crystal	symmetry	case	method	remark	result	measured
CsCl-type CoFe	-	-	r2SCAN+SOC	-	net magnetic moment 2.40 μB per atom	saturation moment per atom 2.42 μB (magnetization)
LuHAt₂	No. 194	at 4 GPa	HSE06+D3	without LO-TO splitting	highest zone-center phonon frequency 964 cm⁻¹	-
MgZn₅S₄Te₂	No. 8	-	PET-MAD-S 1.6 (machine-learned potential)	-	volume 23.0 Å³ per atom	-
TiVGe	P4/nmm	-	TM	-	theoretical band gap 0.00 eV	-
CrSi₂	No. 70	-	SevenNet-l3i5 (machine-learned potential)	-	volume 11.8 Å³ per atom	CrSi2 (P6422): volume 12.02 Å³/atom (diffraction)
MgY2SiO6	R-3	-	PBEsol	-	static dielectric constant 28.4	-
Al3InS6	Cm	+3% biaxial strain in the (001) plane	CAM-B3LYP	-	theoretical band gap 6.41 eV	-
BaSiF₆	No. 166	under uniaxial strain of +2% in the [0001] direction	r2SCAN+SOC	-	energy relative to the unstrained cell 1.842 meV/atom; uniaxial stress, positive in tension 2.172 GPa	-
Zr2Si	I4/mcm	-	PET-MAD-S 1.6 (machine-learned potential)	without LO-TO splitting	highest zone-center phonon frequency 317 cm⁻¹	-
SnCdHg3S5	R3m	-	SevenNet-l3i5+D3(BJ) (machine-learned potential)	-	volume 27.3 Å³ per atom	-
Nb₃TiC₂Sn₂	No. 156	-	PET-OMAD-S (machine-learned potential)	-	formation energy -0.61 eV per atom	-
Sc₅Co₄Pt	No. 123	-	r2SCAN+rVV10	-	density of states within about 0.2 eV of the Fermi level 0.375 states/eV per atom; spin polarisation near the Fermi level 32.89 %; largest spin moment on one atom 1.183 μB	-